Simulation summary

Task: estimate the DFT-PBE result for Zr2BiKO6 (#123).
Answer: lowest optical-branch frequency at the BZ center (negative for an imaginary mode) -159.2 1/cm

Q: What does PW91 give for NaAlO2 (sodium metaaluminate) (#227)?
A: The atomic volume is 16.2 Å^3/atom.

Q: What does DFT-r2SCAN give for AgInSn (Amm2) (remark: doubtful)?
A: The density of states within about 0.2 eV of the Fermi energy is 0.333 states/eV per atom.

Measurements on SnO2 (P42/mnm) find a bulk modulus of 218 GPa (cassiterite, isothermal).
Q: What does MACE-MPA-0 (machine-learned potential) give for rutile SnO2 (P42/mnm) (started as Pnnm)?
A: The bulk modulus B is 174 GPa.

Q: What does DFT-PBE give for LuY2LaO6 (#156) (+1.5% uniaxial strain along [0001])?
A: The E_strain is 1.035 meV per atom and the uniaxial stress σ (positive in tension) is 1.710 GPa.

Q: What does DFT-PBEsol give for Ni2Pd (#164) (remark: doubtful)?
A: The density of states within about 0.2 eV of the Fermi energy is 1.670 states/eV per atom and the maximum spin magnetic moment on a single atom is 0.720 μ_B.

Task: estimate the rev-vdW-DF2 result for Pb3C5 (Cm).
Answer: formation energy from the elements 1.31 eV atom⁻¹

Task: estimate the DFT-PBEsol result for Pr2O3 (P-3m1) (+1.5% uniaxial strain along [1-100]).
Answer: mean transverse strain ε_trans -0.560 %

In the lab, Al0.75Ga0.25N (alloy, wurtzite, P63mc) shows a band gap of 5.25 eV (film, 300 K, deep-UV photoluminescence).
Q: What does DFT-PBEsol give for Al3GaN4 (#8) (+1% biaxial strain in the (001) plane)?
A: The calculated minimum vertical band gap is 3.325 eV.

Measurements on BN (phase not stated) find a band gap of 6.0 eV (indirect).
Q: What does DFT-PBEsol give for w-BN (P63mc)?
A: The calculated band gap Eg is 4.95 eV.

Experiment gives CoSbS (Pmn21) a = 3.608, b = 4.873, c = 5.852 Å (diffraction, on the paper's own axes). Experiment gives CoSbS (costibite, Pmn21) at ambient pressure a density of 6.89 g/cm³ (calculated from cell, X-ray).
Q: What does DFT-PBEsol give for costibite cobalt antimony sulfide (#31) (at 7.5 GPa)?
A: The lattice parameter along the a axis is 3.517 Å, the b is 4.705 Å, the lattice constant c is 5.671 Å, the volumetric mass density is 7.528 g/cc, the mean nearest-neighbour distance is 2.277 Å and the shortest S–X distance (X in the first shell) is 2.207 Å.

Task: estimate the DFT (LDA) result for Zr2SrCaO6 (#65) (remark: doubtful: it includes the strain energy of another functional's geometry).
Answer: total energy with respect to the Amm2 structure -45.37 meV per atom

Task: estimate the DFT-PBE result for SnSiGe2 (#156).
Answer: formation energy from the elements 0.08 eV atom⁻¹

Q: What does DFT-PBE give for Ge3Si3N8 (#174) (+1.5% biaxial strain in the (0001) plane)?
A: The (0001) out-of-plane strain is -0.560 %.

Q: What does r2SCAN+rVV10 give for Fe2GdSi2 (#139) (on the lattice of GdRu2Si2)?
A: The magnetic moment per atom is 2.21 μB per atom.

Task: estimate the PW91 result for CdAgHf2 (#99).
Answer: lowest optical-branch frequency at the BZ center (negative for an imaginary mode) 80.74 1/cm

Q: What does DFT-PBEsol give for TiGeC2 (#186) (+1.6% biaxial strain in the (0001) plane)?
A: The atomic volume is 12.8 Å^3/atom.

Task: estimate the DFT-PBEsol result for WC-type vanadium mononitride (remark: doubtful).
Answer: density of states within about 0.2 eV of the Fermi energy 0.147 states/eV per atom

Task: estimate the PET-MAD-S 1.6+D3(BJ) (machine-learned potential) result for GaInS2 (#186) (-1.5% biaxial strain in the (0001) plane).
Answer: atomic volume 23.3 Å^3/atom

Q: What does PET-OMat-S (machine-learned potential) give for IrAg6Co5 (#156)?
A: The atomic volume is 14.7 Å^3/atom.

Q: What does DFT-PBEsol give for ZrHfCN (#160) (-2.4% biaxial strain in the (10-10) plane)?
A: The lattice constant c is 15.51 Å, the volumetric mass density is 10.55 g/cc, the mean nearest-neighbour distance is 2.247 Å, the shortest N–X distance (X in the first shell) is 2.240 Å, the distance from nitrogen to the furthest atom in its first coordination sphere is 2.313 Å and the (10-10) out-of-plane strain is 1.423 %.

Task: estimate the DFT-PBEsol result for Nb2Zr4C3N3 (#164) (+2.4% uniaxial strain along [11-20]).
Answer: atomic volume 11.9 Å^3/atom

Task: estimate the vdW-DF2 result for GeBi3SbTe7 (P3m1) (remark: doubtful: it includes the strain energy of another functional's geometry).
Answer: formation energy from the elements -0.13 eV atom⁻¹

Q: What does r2SCAN+D3(BJ) give for SnGeO3 (#12) (-0.75% biaxial strain in the (001) plane)?
A: The hole effective mass (harmonic mean over directions) is 0.390 mₑ.